{"formula": "ordered Zr0.25Ti0.75S2", "sg": "R-3m", "xc": "HSE06+D3(BJ)", "elastic stiffness c13 [GPa]": 13.87, "elastic stiffness c33 [GPa]": 57.34, "elastic stiffness c44 [GPa]": 6.27, "VRH Poisson's ratio": 0.282}
{"formula": "TaPb2ScO6", "sg": "I4/m", "xc": "HSE06", "calculated direct gap E_g,dir [eV]": 3.467}
{"formula": "AuCaP", "sg": "I-4m2", "xc": "r2SCAN", "atomic volume [A^3/atom]": 21.3, "observed": "AuCaP (P63/mmc): volume 20.47 Å³/atom (diffraction)"}
{"formula": "Ni2BeSi", "sg": "P4/mmm", "xc": "HSE06", "formation energy [eV/atom]": -0.46}
{"formula": "AlTaNi2", "sg": "P4/mmm", "xc": "PBEsol", "elastic stiffness c13 [GPa]": 162.1, "elastic stiffness c33 [GPa]": 278.9, "elastic stiffness c44 [GPa]": 133.1, "VRH Poisson's ratio": 0.315, "longitudinal sound speed in the polycrystalline material [km s⁻¹]": 5.427, "polycrystalline shear wave velocity [km s⁻¹]": 2.822}
{"formula": "Sn4PtPd2", "sg": "C2/m", "case": "using the Pd2NiSn4 cell parameters", "xc": "PBEsol", "N(E) within ~0.2 eV of E_F [states/eV per atom]": 0.348}
{"formula": "Ag2SrSe2", "sg": "C2/c", "case": "using the SrAg2Te2 cell parameters", "xc": "PBEsol", "remark": "doubtful", "directionally averaged hole effective mass (harmonic mean) [m₀]": 0.375}
{"formula": "CrTi3Se8", "sg": "P-3m1", "xc": "r2SCAN+rVV10", "mass density [g/cc]": 5.283, "mean nearest-neighbour distance [Å]": 2.532, "lattice constant a [Å]": 7.039, "unit cell dimension c [Å]": 6.060, "average distance from the Ti site to its 6 nearest neighbors [Å]": 2.545}
{"formula": "beta-Ge3N4", "sg": "P63/m", "case": "+1.2% shear strain between [1-100] and [11-20]", "xc": "HSE06", "mean nearest-neighbour distance [Å]": 1.830, "d_min(Ge–first shell) [Å]": 1.827, "longest Ge bond length in the first coordination shell [Å]": 1.842}
{"formula": "CoFe7", "sg": "Pmmm", "case": "using the Fe7Pt cell parameters", "xc": "rVV10", "magnetization M [μB per atom]": 2.34}
{"formula": "NbHfPbSrO6", "sg": "P4/nmm", "xc": "r2SCAN", "N(E) within ~0.4 eV of E_F [states/eV per atom]": 0.356}
{"formula": "Nb6Ti7Li2O30", "sg": "P3", "xc": "PBEsol", "remark": "doubtful", "CBM effective mass [m₀]": 1.98}
{"formula": "AlNaSe2", "sg": "P-3m1", "xc": "PBEsol+D3(BJ)", "Debye temperature from elastic constants [K]": 350.2}
{"formula": "Ni2In-type CaH2", "sg": "P63/mmc", "case": "started as Cmcm", "xc": "OFR2", "50th-percentile optical transition energy [eV]": 5.510, "total-energy difference E − E_P63/mmc [meV/atom]": 0.00}
{"formula": "AgGaTe2", "sg": "I-42d", "xc": "LDA", "polycrystalline shear modulus in the Voigt-Reuss-Hill approximation [GPa]": 18.88, "Young's modulus E in the Hill approximation [GPa]": 51.08, "elastic stiffness c11 [GPa]": 75.45, "elastic stiffness c12 [GPa]": 51.15, "elastic stiffness c13 [GPa]": 49.76}
{"formula": "BeHgMg2Te4", "sg": "P3m1", "xc": "WC", "CBM effective mass [m₀]": 0.10}
{"formula": "Ag3NO3Se", "sg": "R3c", "case": "uniaxial strain ε = +0.5% along [1-100]", "xc": "r2SCAN", "strain energy [meV/atom]": 0.020, "uniaxial tensile stress (negative in compression) [GPa]": 0.134}
{"formula": "NbNiGe2", "sg": "P4/nmm", "case": "NM calculation", "xc": "AM05", "remark": "doubtful: the average over energy may be far from the value at the Fermi level itself, and can even change the other way", "N(E) within ~0.4 eV of E_F [states/eV per atom]": 0.613}
{"formula": "In4Na4As3P", "sg": "P1", "xc": "LDA", "remark": "doubtful: the gap is so narrow that the bands may be crossed or inverted", "calculated direct gap E_g,dir [eV]": 0.230}
{"formula": "Hg3S2Se", "sg": "R3m", "xc": "r2SCAN", "elastic stiffness c44 [GPa]": 11.84, "VRH Poisson's ratio": 0.383, "longitudinal sound speed in the polycrystalline material [km s⁻¹]": 3.118, "polycrystalline shear wave velocity [km s⁻¹]": 1.359, "Debye temperature from elastic constants [K]": 152.0}
{"formula": "Pd4VSi5", "sg": "P3m1", "xc": "MACE-MPA-0 (machine-learned potential)", "remark": "without LO-TO splitting", "highest-frequency Γ mode without LO–TO splitting [1/cm]": 321}
{"formula": "ScPTe", "sg": "P4/nmm", "xc": "r2SCAN", "mass density [g/cc]": 4.867, "mean nearest-neighbour distance [Å]": 2.764, "lattice constant a [Å]": 3.644, "unit cell dimension c [Å]": 10.46, "average distance from the P site to its 8 nearest neighbors [Å]": 2.671}
{"formula": "KMnCl3", "sg": "Pm-3m", "case": "-3% biaxial strain in the (111) plane", "xc": "PBEsol+SOC", "magnetization M [μB per atom]": 0.00}
{"formula": "C2H6N4Se2", "sg": "P21/c", "case": "under biaxial strain of +1% in the (001) plane", "xc": "r2SCAN+D3(BJ)", "atomic volume [A^3/atom]": 11.4}
{"formula": "Pt2CoFe", "sg": "Pmmm", "xc": "WC", "remark": "doubtful: it includes the strain energy of another functional's geometry", "formation energy [eV/atom]": -0.13}
{"formula": "delta-Al3Pd2", "case": "uniaxial strain ε = -2% along [1-100]", "xc": "PBEsol", "N(E) within ~0.2 eV of E_F [states/eV per atom]": 0.232, "strain energy [meV/atom]": 3.658, "uniaxial tensile stress (negative in compression) [GPa]": -3.706}
{"formula": "Ti2HfS6", "sg": "C2/m", "xc": "GLLB-SC", "directionally averaged hole effective mass (harmonic mean) [m₀]": 0.324}
{"formula": "SrGeS2", "sg": "P4/mmm", "xc": "M06-SX", "calculated direct gap E_g,dir [eV]": 1.541, "directionally averaged hole effective mass (harmonic mean) [m₀]": 0.164}
{"formula": "InScSi2O7", "sg": "Imma", "case": "under biaxial strain of -3% in the (001) plane", "xc": "PET-MAD-S 1.6 (machine-learned potential)", "atomic volume [A^3/atom]": 8.9}
{"formula": "CdZn5S6", "sg": "R3", "xc": "WC", "directionally averaged hole effective mass (harmonic mean) [m₀]": 0.432}
{"formula": "D022 Al3Nb", "case": "under biaxial strain of +1% in the (110) plane", "xc": "r2SCAN", "atomic volume [A^3/atom]": 16.0}
{"formula": "Al8Cu4Rh3Co", "sg": "Imm2", "case": "under biaxial strain of +1.5% in the (001) plane", "xc": "AM05", "N(E) within ~0.4 eV of E_F [states/eV per atom]": 0.142}